| formula | space group | case | method | remark | result | expt. |
|---|---|---|---|---|---|---|
| delta-AuSn | - | +1% uniaxial strain along [11-20] | SOGGA | doubtful: the k-mesh, or the interpolation on it, may be too coarse | V/N 22.2 Å³/atom | unstrained AuSn (P63/mmc): volume 22.35 Å³/atom (diffraction) |
| tetragonal MoNi | P4/mmm | on the lattice of MoIr | GGA-PBEsol | doubtful | total magnetic moment per atom 0.00 μB/atom | - |
| VCuN | P4/nmm | at 12 GPa | r2SCAN-L | - | V/N 9.7 Å³/atom | - |
| tetragonal MoAlC | P4/nmm | - | r²SCAN | - | calculated density 5.944 g/cm³; mean nearest-neighbour (NN) spacing 2.082 angstrom; unit-cell edge length a 3.026 angstrom; unit-cell parameter c 8.231 angstrom; Mo-site bond length averaged over the 5 nearest neighbours 2.166 angstrom | - |
| monoclinic ordered Sn0.5Ge0.5Se2 | C2 | - | HSE | - | unit-cell edge length a 6.132 angstrom; unit-cell parameter c 9.901 angstrom; calculated density 4.525 g/cm³; mean nearest-neighbour (NN) spacing 2.394 angstrom; shortest center-to-vertex distance in the Ge coordination polyhedron 2.362 angstrom; d_max from Ge to its first coordination shell 2.363 angstrom | - |
| trigonal CaZn7O8 | P3m1 | +1.5% biaxial strain in the (10-10) plane | HSE | - | calculated E_g^dir 2.729 eV | - |
| tetragonal MgTi2Ir3 | P4/mmm | - | r²SCAN | - | calculated density 12.87 g/cm³; mean nearest-neighbour (NN) spacing 2.646 angstrom; unit-cell edge length a 2.998 angstrom; unit-cell parameter c 10.00 angstrom; Ti-site bond length averaged over the 12 nearest neighbours 2.773 angstrom | - |
| cubic IrPdCuGa | F-43m | -2% biaxial strain in the (001) plane | WC | - | DOS within ~0.2 eV of E_F 0.352 states/eV per atom; ⟨v_F⟩ 5.773 10⁵ m/s | - |
| Sr2CuS3 | Immm | - | HSE | - | wavenumber of the lowest-lying optical phonon at the Brillouin zone centre (negative if imaginary) 74.97 cm-1 | - |
| monoclinic TlCu3S2 | C2/m | - | WC | doubtful: it includes the strain energy of another functional's geometry | E_form -0.22 eV atom⁻¹ | formation enthalpy -145.8 kJ/mol (298 K, EMF) |
| trigonal MgBe5S2Te4 | P3m1 | -3% uniaxial strain along [0001] | CHGNet 0.3.0+D3(BJ) (machine-learned potential) | - | total energy per atom referenced to zero strain 4.697 meV atom⁻¹; longitudinal stress in uniaxial tension (+) or compression (−) -2.452 GPa | - |
| monoclinic Zr6Al2GaN3 | C2/m | - | HSE | - | V/N 16.2 Å³/atom | - |
| tetragonal Cu2ZnCl4 | P-42m | - | LDA | - | electron effective mass m* 0.31 m_0 | - |
| trigonal NaFeO6Br | P312 | - | GGA-PBEsol | without LO-TO splitting | ω_max(Γ) 692 cm-1 | - |
| 2H-CuAlO2 | P63/mmc | - | GAM | - | E_form -1.61 eV atom⁻¹ | - |
| tetragonal SrCaSb | I4/mmm | at 4 GPa | WC | - | calculated band gap 0.00 eV | - |
| tetragonal RuRh2Pt | I-4m2 | - | r²SCAN | - | V/N 14.0 Å³/atom | - |
| orthorhombic Al4CO4 | Cmc2_1 | +0.5% biaxial strain in the (001) plane | r²SCAN | - | V/N 12.4 Å³/atom | unstrained Al4CO4 (Cmc21): volume 12.46 Å³/atom (diffraction) |
| orthorhombic Ga3SbN2 | Cmc2_1 | - | r²SCAN | - | calculated density 6.356 g/cm³; mean nearest-neighbour (NN) spacing 2.098 angstrom; unit-cell edge length a 10.75 angstrom; lattice constant b 6.090 angstrom; unit-cell parameter c 5.732 angstrom; average nearest-neighbor distance around N (CN = 4) 2.011 angstrom | - |
| orthorhombic ordered Mg0.25Zn0.75S0.5Se0.5 | Amm2 | - | OFR2 | - | V/N 21.5 Å³/atom | - |
| orthorhombic ordered Cd0.75Zn0.25O | Cmmm | - | TASK | - | calculated E_g^dir 0.685 eV | Cd0.75Zn0.25O (alloy, Fm-3m): optical gap 2.8 eV |
| RbIF6 | R-3m | - | optB88-vdW | without LO-TO splitting | ω_max(Γ) 521 cm-1 | - |
| B20 RuSi | - | +3% uniaxial strain along [001] | GGA-PBEsol | - | wavenumber of the lowest-lying optical phonon at the Brillouin zone centre (negative if imaginary) 160.1 cm-1 | - |
| wurtzite GaAs | - | +1.5% biaxial strain in the (11-20) plane | GGA-PBEsol | - | V/N 23.5 Å³/atom | unstrained GaAs (F-43m): volume 22.59 Å³/atom (diffraction) |
| monoclinic TiAl5 | C2/m | - | r²SCAN | - | Ti-site bond length averaged over the 12 nearest neighbours 2.827 angstrom | - |
| monoclinic GaAl5P5As | Cm | - | r²SCAN | - | V/N 20.9 Å³/atom | - |
| tetragonal Cu3AlS4 | I-42m | - | GGA-PBEsol | without LO-TO splitting | ω_max(Γ) 424 cm-1 | - |
| orthorhombic Ta6NiPt3 | Amm2 | - | PET-OMat-S (machine-learned potential) | without LO-TO splitting | ω_max(Γ) 179 cm-1 | - |
| cubic RhGe2 | Fm-3m | - | r²SCAN | - | E_form -0.28 eV atom⁻¹ | - |
| GaIn4BAs6 | Cm | - | r2SCAN+D3(BJ) | - | calculated band gap 0.00 eV | - |
| tetragonal Ti7Au | P4/mmm | - | PET-OMAD-S (machine-learned potential) | doubtful: it relaxed to a cell whose proportions differ from the given one's by over 8% | elastic stiffness constant C44 50.00 GPa; Poisson's ratio from the Hill-averaged bulk and shear moduli 0.424; speed of sound (longitudinal, polycrystalline) 4.496 km/s; v_t (polycrystal) 1.637 km/s; θ_D^el 217.9 K | - |
| tetragonal Nb6WPt | I4/mmm | - | GGA-PBEsol | - | DOS within ~0.2 eV of E_F 0.759 states/eV per atom; VRH shear modulus G 71.72 GPa; Young's modulus (Voigt–Reuss–Hill average) 193.7 GPa; elastic stiffness constant C11 320.7 GPa; elastic stiffness constant C12 170.2 GPa; elastic stiffness constant C13 159.8 GPa | - |